HfTi2NiSi4 [Pm, #6], (100)-plane biaxial strain: +0.75%; DFT (PBEsol); computed energy gap: 0.00 eV
GaFeO3 [R-3, #148], [1-100] axis strained uniaxially by -3%; DFT (PBEsol); cell volume per atom: 9.8 Å^3/atom
MgInAlO4 [Imma, #74]; r2SCAN meta-GGA; cell volume per atom: 11.1 Å^3/atom
Au2Pb [Fd-3m], +0.8% biaxial strain in the (001) plane; r2SCAN meta-GGA; frequency of the lowest Γ-point optical mode (negative values denote imaginary frequencies): -28.07 cm-1
ordered Na0.5Li0.5Ta0.5Nb0.5S3 [R3, #146]; MACE-MPA-0+D3(BJ) (machine-learned potential); ΔHf: -0.99 eV per atom
KMgScN2 [P-4m2, #115], [001] axis strained uniaxially by +0.8%; PET-OMAD-S+D3(BJ) (machine-learned potential); frequency of the lowest Γ-point optical mode (negative values denote imaginary frequencies): 51.18 cm-1
ferroelectric CsH2PO4, (001)-plane biaxial strain: -0.8%; r2SCAN meta-GGA (remark: without LO-TO splitting); top zone-centre optical mode: 2903 cm-1 [experiment: unstrained CsH2PO4 (P21): highest zone-centre phonon 2680 cm⁻¹ (80 K, Raman)]
ordered Ge0.25Si0.75O2 [Immm, #71], +1.5% (001) biaxial strain, out-of-plane dimension fixed; DFT (PBEsol); static dielectric constant: 12.6
PbGe2Se3 [P-3m1]; HSE06 hybrid DFT; computed minimum direct band gap: 0.418 eV
HfTa2C3 [P-3m1], -3.6% biaxial strain in the (0001) plane; SevenNet-0 (machine-learned potential); E_strained − E_unstrained: 38.36 meV/atom; avg. in-plane stress (+ = tension): -14.97 GPa
Ni3Cu3Sn2 [Pmm2, #25], uniaxial ε_[001] = +3.6%, ε⊥ = 0; SevenNet-0 (machine-learned potential); E_strained − E_unstrained: 8.519 meV/atom; uniaxial normal stress (compression negative): 5.249 GPa
Li2BiNbO6 [Fm-3m], on the lattice of Li2TaNbO6; WC; conduction-band effective mass: 0.28 m_0
Al2PN [P-4m2, #115]; HSEsol; computed energy gap: 0.00 eV
Ga7P3Sb4 [R3m]; PET-OMat-S (machine-learned potential); K0: 53 GPa
LaTeCl [P63mc]; PET-MAD-S 1.6+D3(BJ) (machine-learned potential); frequency of the lowest Γ-point optical mode (negative values denote imaginary frequencies): 43.30 cm-1
ordered AlSe0.5S0.5 [P-6m2, #187]; GW (G₀W₀@PBE); computed minimum direct band gap: 3.279 eV
rock-salt MgTe, starting from the P3221 structure; r²SCAN+D3(BJ) (remark: doubtful: it includes the strain energy of another functional's geometry); ΔHf: -1.00 eV per atom [experiment: MgTe (wurtzite, P63mc): formation enthalpy -209.3 kJ/mol (298 K)]
zinc-blende SiGe [F-43m]; DFT (PBEsol); computed minimum direct band gap: 1.576 eV
Sr2TiSnO6 [I4/m, #87]; WC (remark: doubtful: it includes the strain energy of another functional's geometry); ΔHf: -2.87 eV per atom
MgS [P63mc]; r²SCAN+D3(BJ); frequency of the lowest Γ-point optical mode (negative values denote imaginary frequencies): 46.72 cm-1; average ε∞: 3.766; orientationally averaged refractive index in the long-wavelength limit: 1.941; ne − no: 0.007 [experiment: MgS (B1, Fm-3m): refractive index 2.271 (at 589 nm); MgS (rock-salt, Fm-3m): electronic permittivity 5.11]
Fe3Co2Ni [Cmmm, #65], [100] axis strained uniaxially by -3%; EAM (force field) (remark: doubtful: it relaxed to a cell whose proportions differ from the given one's by over 8%); cell volume per atom: 11.3 Å^3/atom
Cu [Fm-3m]; PBE+rVV10L; cell volume per atom: 11.8 Å^3/atom [experiment: volume 11.81 Å³/atom (diffraction)]
PbBr2 [Cmce, #64], (001)-plane biaxial strain: +1%; r2SCAN meta-GGA; computed minimum direct band gap: 2.981 eV [experiment: unstrained PbBr2 (Pnma): optical gap 3.93 eV (8 K, two-photon excitation spectroscopy)]
BiSbO4 [Cmmm, #65], [001] axis strained uniaxially by +1.6%; DFT (PBE) (remark: without LO-TO splitting); top zone-centre optical mode: 661 cm-1 [experiment: unstrained BiSbO4 (C2/c): highest zone-centre phonon 783 cm⁻¹ (powder, Raman)]